Within HSE, orthorhombic CsAgCl<sub>2</sub> is found to have a calculated energy band gap of 3.79 eV. Measurements on it find an optical gap of 4.38 eV (powder, indirect, microcrystals grown with NaCl additive (Na/Ag = 0.5), Tauc plot).
Ba2 Br2 O4 Pd3 (space group I4/mmm) was studied in r²SCAN (remark: the magnetic order is undecided), where its total magnetic moment per atom equals 0.03 Bohr magnetons per atom.
Co2 O5 Rb2 (space group R32) was studied in r²SCAN, where its ΔH<sub>f</sub> equals -1.34 eV atom⁻¹.
Within r²SCAN, Co2 Fe1 Li1 S4 (space group Pc) is found to have a cell volume per atom of 18.8 Å^3/atom.
BaNiO2 (space group Pmmm) was studied in r2SCAN+U, where its cell volume per atom equals 15.4 Å^3/atom. In the lab, BaNiO2 (Cmcm) shows a volume of 15.58 Å³/atom (diffraction).
Within PBE force theorem, Co5 Y1 (space group Imma) (transition: Curie) is found to have a Curie–Weiss temperature from the magnetic force theorem of 1277 K, a width of the magnon spectrum from force-theorem calculations of 628 meV and a D<sub>sw</sub> (magnetic force theorem) of 640 meV Å².
Within r²SCAN, Ba2Pd3Zn14 (space group R-3m) is found to have a total magnetic moment per atom of 0.00 Bohr magnetons per atom.
Cl1 S1 Ta1 (space group R3m) was studied in r²SCAN, where its density ρ equals 6.85 g cm⁻³, its energy relative to the most stable decomposition products equals 50 meV/atom and its cohesive energy (E<sub>coh</sub>) equals 5.40 eV atom⁻¹.
Within GGA-PBE, C1 Si1 (space group Imm2) is found to have a total magnetic moment per atom of 0.00 Bohr magnetons per atom.
Ta1 Te2 (space group R3m) was studied in r2SCAN+rVV10, where its cell volume per atom equals 27.4 Å^3/atom. Measurements on Ta1 Te2 (C2/m) find a volume of 26.32 Å³/atom (diffraction).
nevskite (BiSe) was studied in r2SCAN+rVV10, where its bulk modulus B equals 36 GPa.
Within r²SCAN, As1 C1 V3 (space group Cmcm) is found to have a ΔH<sub>f</sub> of -0.60 eV atom⁻¹.
Within HSE, GeSi2O6 (space group C2/c) is found to have a calculated energy band gap of 6.81 eV.
Within r2SCAN+U, O13 Pb3 Tc2 W2 (space group Fmm2) is found to have a maximum local magnetic moment of 1.36 μB, a magnetization of 0.00 T, a spin polarization ratio at the Fermi energy (absolute value) of 0.0 % and a ferromagnetic stabilization energy relative to the lowest competing magnetic order of -333 meV per magnetic atom.
Within r²SCAN, Co1 O2 (space group R-3m) (remark: the magnetic order is undecided) is found to have a maximum local magnetic moment of 0.87 μB and a magnetization of 0.00 T.
Mn1 S4 Sn3 (space group Pmn2<sub>1</sub>) was studied in r²SCAN, where its density ρ equals 4.44 g cm⁻³ and its cohesive energy (E<sub>coh</sub>) equals 3.71 eV atom⁻¹.
Within r2SCAN+rVV10, Ag3 Br1 I2 (space group P-3m1) is found to have a density ρ of 6.88 g cm⁻³, an energy relative to the most stable decomposition products of 13 meV/atom and a cohesive energy (E<sub>coh</sub>) of 2.63 eV atom⁻¹.
Within r²SCAN, Ag2 Na1 O4 P1 (space group I-42m) is found to have a cell volume per atom of 13.9 Å^3/atom.
Rh2 Sn1 Y1 (space group Fm-3m) was studied in GGA-PBE, where its density ρ equals 9.32 g cm⁻³, its energy relative to the most stable decomposition products equals -21 meV/atom, its cohesive energy (E<sub>coh</sub>) equals 5.46 eV atom⁻¹ and its electronic density of states at the Fermi level N(E<sub>F</sub>) equals 1.20 per eV per atom.
Within r2SCANh, Cr1 F2 (space group P2<sub>1</sub>/c) is found to have a maximum local magnetic moment of 3.12 μB, a magnetization of 1.20 T and a ferromagnetic stabilization energy relative to the lowest competing magnetic order of -1 meV per magnetic atom. Experiment gives it an ordered moment of 4 μB (distorted rutile, for Cr).
Within r²SCAN, Ge1 S1 Th1 (space group I4/mmm) is found to have a reaction energy for loss of solid sulfur of 2.94 eV per S atom and a first-stage gravimetric sulfur release capacity of 9.5 %.
Hf4 O13 Ta2 (space group P1) was studied in HSE, where its total magnetic moment per atom equals 0.00 Bohr magnetons per atom.
Within r²SCAN, Bi1 Ca1 F7 (space group Cmcm) is found to have a total magnetic moment per atom of 0.00 Bohr magnetons per atom.
Within r²SCAN, Cs3YF6 (space group R-3) is found to have a density ρ of 3.83 g cm⁻³ and a cohesive energy (E<sub>coh</sub>) of 4.69 eV atom⁻¹.